Simulation summary

According to r²SCAN, Sm3ZrSb5 [P63/mcm] has a volume per atom of 27.1 Å3/atom.
According to r2SCANh, wurtzite-stannite Cu2MgSiS4 has a volume per atom of 18.7 Å3/atom. In experiments on it, the volume is 18.83 Å³/atom (293 K, diffraction).
According to r²SCAN, Cs4Sn5 [I4mm] has a volume per atom of 49.8 Å3/atom.
According to GGA-PBE, Ba1 Mg1 Te2 [R-3m] has a volume per atom of 34.6 Å3/atom.
At the r2SCAN+rVV10 level, TaNi2Si2 [I4/mmm] shows a volume per atom of 12.6 Å3/atom.
According to GGA-PBE, LaGa3 [P63/mmc] has a volume per atom of 21.9 Å3/atom.
At the r2SCAN+U+rVV10 level, Br4 Cu1 Mn1 [P2/c] shows a volume per atom of 24.4 Å3/atom.
At the r2SCAN+U level, Li1 Mn2 O8 P2 [C2] shows a volume per atom of 12.9 Å3/atom.